{"compound": "(1 0 1)-oriented Rb₂PdI₆ surface", "space_group": "I4/m, #87", "system": "19.0 Å thick layer", "method": "hybrid DFT (HSE06)", "calculated smallest direct gap [eV]": 1.112}
{"compound": "ScPoBr", "space_group": "Pmmn, #59", "method": "HSEsol", "calculated smallest direct gap [eV]": 0.979}
{"compound": "(1 1 0)-oriented SrSn₂Te₃ surface", "space_group": "Pmc2₁, #26", "system": "12.1 Å thick layer", "method": "hybrid DFT (HSE06)", "calculated smallest direct gap [eV]": 1.495}
{"compound": "BaSr2O3", "space_group": "Immm", "method": "DFT (r2SCAN)", "calculated smallest direct gap [eV]": 2.968}
{"compound": "NaLuO₂", "space_group": "R3̄m, #166", "method": "r²SCAN+D3(BJ)", "calculated smallest direct gap [eV]": 4.349}
{"compound": "Y₂CI₂", "space_group": "R3̄m, #166", "system": "atomically thin sheet, 1L nanosheet", "method": "HSE06+D3", "calculated smallest direct gap [eV]": 1.643, "hole mass (harmonic mean over directions) [m_e]": 0.342}
{"compound": "half-Heusler TiNiGe", "method": "r²SCAN+rVV10", "calculated smallest direct gap [eV]": 1.653}
{"compound": "(1 0 0)-oriented perovskite CaPbO₃ surface", "system": "11.8 Å thick layer", "method": "HISS", "calculated smallest direct gap [eV]": 2.132}
{"compound": "Sn₄TeS₇", "space_group": "P3m1, #156", "system": "atomically thin sheet, 2 ML", "method": "HSE06+D3", "calculated smallest direct gap [eV]": 1.331}
{"compound": "TiSnPt₂Se₈", "space_group": "Cm, #8", "system": "atomically thin sheet, 1L nanosheet", "method": "optB88-vdW", "calculated smallest direct gap [eV]": 0.575}
{"compound": "GeO", "space_group": "Imm2", "system": "sheet, 1 layer", "method": "hybrid DFT (HSE06)", "calculated smallest direct gap [eV]": 3.914, "hole mass (harmonic mean over directions) [m_e]": 2.849}
{"compound": "Cd₂Zn₃Se₂Te₃", "space_group": "Cm, #8", "method": "DFT-PBEsol", "calculated smallest direct gap [eV]": 0.806}
{"compound": "γ′-GaSe", "space_group": "R3̄m, #166", "system": "atomically thin sheet, 2 ML", "method": "HSE06+D3", "calculated smallest direct gap [eV]": 2.400, "lab value": "bulk GaSe (hexagonal layered): smallest direct gap 2.2 eV"}
{"compound": "(1 0 0)-oriented Cd₃SnSe₄ surface", "space_group": "I4̄2m, #121", "system": "6.2 Å thick layer", "method": "r²SCAN+D3(BJ)", "calculated smallest direct gap [eV]": 1.131}
{"compound": "RbMgSb", "space_group": "P4/nmm", "system": "(100) surface, 21.8 Å film", "method": "HSEsol+SOC", "calculated smallest direct gap [eV]": 1.408}
{"compound": "(0 1 0)-oriented In₄GaAs₃Sb₂ surface", "space_group": "Cm, #8", "system": "6.6 Å thick layer", "method": "N12-SX", "calculated smallest direct gap [eV]": 1.231}
{"compound": "YWN₃", "space_group": "Cmcm, #63", "method": "WC", "calculated smallest direct gap [eV]": 1.501}
{"compound": "(1 0 0)-oriented MgCu₂SiSe₄ surface", "space_group": "I4̄2m, #121", "system": "8.5 Å thick layer", "method": "hybrid DFT (HSE06)", "remark": "doubtful: the cells may differ in a second way, such as a distortion that only some of them made, so their differences needn't come from the stated change", "calculated smallest direct gap [eV]": 1.861}
{"compound": "(1 0 0)-oriented MgAc₂O₄ surface", "space_group": "I4/mmm, #139", "system": "7.9 Å thick layer", "method": "hybrid DFT (HSE06)", "calculated smallest direct gap [eV]": 3.616}
{"compound": "BaPdS₂", "system": "(110) surface slab, thickness ≈ 11 Å", "method": "hybrid DFT (HSE06)", "calculated smallest direct gap [eV]": 1.536}
{"compound": "(1 1 0)-oriented La₂Si₂O₇ surface", "space_group": "C2/m, #12", "system": "5.7 Å thick layer", "method": "hybrid DFT (HSE06)", "calculated smallest direct gap [eV]": 4.993}
{"compound": "(101̄0)-oriented BaZrO₃ surface", "space_group": "R3̄c, #167", "system": "3.4 Å thick layer", "method": "hybrid DFT (HSE06)", "calculated smallest direct gap [eV]": 4.955, "lab value": "bulk BaZrO3 (cubic perovskite, Pm-3m): smallest direct gap 4.86 eV (UV-visible transmittance)"}
{"compound": "Tl2ZrSe3", "space_group": "P21/m", "system": "(010) surface, 8.0 Å film", "method": "HSE03", "calculated smallest direct gap [eV]": 2.478}
{"compound": "(0 1 0)-oriented AgBi₂O₃F surface", "space_group": "P2₁/m, #11", "system": "5.3 Å thick layer", "method": "HSEsol+SOC", "calculated smallest direct gap [eV]": 2.989}